Simulation summary

Compound  Symmetry  Case  Functional  Remark  Result  observed
Ti₃W₂VN₆  Amm2, #38  -  PBE  -  a-axis length 5.353 Å; cell parameter along the b axis 2.884 Å; lattice constant c 14.98 Å; D_calc 9.282 g cm⁻³; average distance from each atom to its closest neighbor 2.115 Å; shortest center-to-vertex distance in the N coordination polyhedron 2.094 Å  -
lanthanum gallate  I4/mcm, #140  -  HSE06  -  computed direct gap E_g,dir 5.100 eV  LaGaO3 (orthorhombic perovskite, Pnma): band gap = 4.4 eV
TaHfSe₄  P6̄m2, #187  cell parameters taken from TaMoSe₄  PBE+D3(BJ)  -  average distance from each atom to its closest neighbor 2.599 Å; ⟨d⟩ from the Hf site to its 6 NNs 2.620 Å  -
TlLi₂CuO₂  I4mm, #107  -  MS2  doubtful: it includes the strain energy of another functional's geometry  E_form -1.13 eV per atom  -
Co₃InN  Pm3̄m, #221  +1% axial strain in the [111] direction  RPBE  -  V/N 11.7 Å³ per atom  -
GeSiO₄  P4̄2₁m, #113  -2.4% isotropic strain within the (100) plane  PBEsol  -  CBM effective mass 0.37 m0  -
sodium lanthanum titanate  Imm2, #44  -  LAK  doubtful: it includes the strain energy of another functional's geometry  E_form -3.40 eV per atom  -
CoAuSn₈  C222, #21  -  SevenNet-0 (machine-learned potential)  -  compression modulus 52 GPa  -
CdZn₃  Pmm2, #25  -0.8% axial strain in the [010] direction  MACE-MPA-0 (machine-learned potential)  -  V/N 17.0 Å³ per atom  -
TaCrN₂  P3m1, #156  cell parameters taken from TaNbN₂  PBE  -  magnetic moment 0.42 Bohr magnetons per atom  -
VTaO₄  Cmc2₁, #36  pressurized to 5 GPa  PBE  -  magnetic moment 0.33 Bohr magnetons per atom  -
Sc₂InN₃  I4/mmm, #139  -  PBE  -  softest optical mode frequency at q = 0 (negative if unstable) 130.1 1/cm  -
bismuth-I  -  -  PBEsol  -  V/N 34.3 Å³ per atom  volume = 35.39 Å³/atom (diffraction)
Cd2SeTe  P-6m2  -  PBEsol  -  V/N 24.8 Å³ per atom  -
Cd2SSe  R3m  -  WC  -  reciprocal of the direction-averaged inverse hole effective mass 0.183 m0  -
AuAg₂CuIn₁₂  Pmm2, #25  pressurized to 1 GPa  LDA+SOC  -  density of states within about 0.4 eV of the Fermi energy 0.351 states/eV per atom  -
Ga₂AlPAs₂  P3m1, #156  +0.75% isotropic strain within the (112̄0) plane  SCAN  -  V/N 22.1 Å³ per atom  -
WPtSe4  P3m1  -  rVV10  -  V/N 22.5 Å³ per atom  -
YGaInN3  P3m1  -  GW (G0W0 from PBE)  -  computed VBM–CBM gap 1.80 eV  -
La2YLuO6  Pm  -3% uniaxial strain along [001]  rev-vdW-DF2  -  computed direct gap E_g,dir 4.249 eV  -
Sn3MgO4  -  sheet, +0.75% biaxial strain in its plane  PBEsol  doubtful  shortest center-to-vertex distance in the Sn coordination polyhedron 2.192 Å  -
Cu2AgSn  Fm-3m  +1.5% biaxial strain in the (001) plane  r²SCAN  -  computed VBM–CBM gap 0.00 eV  -
LuTiGe  P4/nmm, #129  -  r²SCAN  -  density of states within about 0.2 eV of the Fermi energy 0.717 states/eV per atom  -
Y₂TaNbO₈  Immm, #71  pressurized to 20 GPa  GLLB-SC  -  computed direct gap E_g,dir 5.004 eV  -